Calculated properties

compound & symmetry & system & theory & remark & result & measured \\
\hline
α-HNaO & No. 63 & +1.5% (001) biaxial strain & r²SCAN & - & electron band mass 0.51 m_e & - \\
Al2B3N4P & R3m & - & PET-OMat-S (machine-learned potential) & doubtful: it includes the strain energy of another functional's geometry & formation energy from the elements -0.72 eV atom⁻¹ & - \\
orthorhombic F4FeNi & No. 65 & - & revPBE & - & V/N 12.5 Å3/atom & - \\
tetragonal GeO2 & No. 119 & - & GGA-PBE & - & V/N 17.8 Å3/atom & GeO2 (P42/mnm): volume 9.23 Å³/atom (diffraction) \\
LaNi2Si3 & P6/mmm & - & GGA-PBE & - & electronic density of states near the Fermi level (within about 0.2 eV) 0.473 states/eV per atom & - \\
orthorhombic ordered Ti0.75Zr0.25O2 & No. 25 & constrained to the Hf3ZrO8 lattice & GGA-PBEsol & doubtful & harmonic mean of the directional hole effective masses 1.509 m_e & - \\
tetragonal FeLa2O6Ti & No. 123 & - & PW91 & - & electronic density of states near the Fermi level (within about 0.2 eV) 0.398 states/eV per atom; spin polarisation near the Fermi level -61.25 %; maximum site-projected spin moment 1.332 Bohr magnetons & - \\
hexagonal B3Fe3Ho & No. 194 & - & GGA-PBE & - & V/N 12.0 Å3/atom & - \\
PtSe4Sn & - & 2D slab & PW91 & - & computed E_gap 1.41 eV & - \\
HO3PSn & - & 2D slab & GGA-PBEsol & - & a-axis lattice constant 4.614 Å; vertical distance between the top and bottom atoms 4.813 Å & - \\
LaV2PbO6 & Cmmm & - & PBE+U & - & net magnetic moment μ 0.00 μB/atom & - \\
SnSSe & - & sheet, +3% biaxial strain in its plane & HSE & doubtful & ionization potential 7.16 eV & - \\
orthorhombic Ge2NiPt & No. 31 & - & r²SCAN & - & electronic density of states near the Fermi level (within about 0.2 eV) 0.319 states/eV per atom & - \\
realgar (AsS) & P21/c & +3.6% shear strain between [010] and [001] & LDA & - & electron band mass 0.79 m_e & - \\
cubic BiNa3 & No. 225 & - & revPBE & - & computed E_gap 0.00 eV & BiNa3 (P63/mmc): band gap 0.36 eV (film, 1 layer, 5 K, scanning tunnelling spectroscopy) \\
orthorhombic In9La11Ni4 & No. 65 & +1.12% shear, axes [001] and [010] & MACE-MPA-0 (machine-learned potential) & - & strain-induced change in total energy 0.318 meV/atom; shear stress τ 0.333 GPa & - \\
In4TeSe2S & Fmm2 & -4.5% biaxial strain in the (001) plane, other dimensions held & LDA & - & strain-induced change in total energy 34.17 meV/atom; half-trace of the in-plane stress tensor (compression negative) -5.252 GPa & - \\
tetragonal HfN2V & No. 123 & - & AM05 & - & computed E_gap 0.00 eV & - \\
Sc2InGa3N6 & P31m & - & PET-OMat-S (machine-learned potential) & - & GH 62.45 GPa; polycrystalline Young's modulus (Hill) 163.1 GPa; C11 230.5 GPa; C12 90.82 GPa; C13 93.51 GPa; C33 245.1 GPa & - \\
beta-N4Si3 & No. 176 & - & rVV10 & - & computed E_gap 4.27 eV & N4Si3 (amorphous): band gap 5.0 eV (stoichiometric) \\
orthorhombic F10Mn2NaTi & No. 43 & - & r²SCAN & - & net magnetic moment μ 0.64 μB/atom & - \\
monoclinic NNbO3Zr & No. 4 & - & GGA-PBEsol & - & V/N 11.2 Å3/atom & - \\
monoclinic Ag5CuSn2 & No. 6 & +2% [010] uniaxial strain, lateral dimensions fixed & GGA-PBEsol & - & electronic density of states near the Fermi level (within about 0.4 eV) 0.272 states/eV per atom; strain-induced change in total energy 3.246 meV/atom; applied uniaxial stress (σ > 0 for tension) 2.745 GPa & - \\
orthorhombic O5RuW & No. 38 & +1.5% (100) biaxial strain & WC & - & Fermi-level density of states 0.228 states/eV per atom & - \\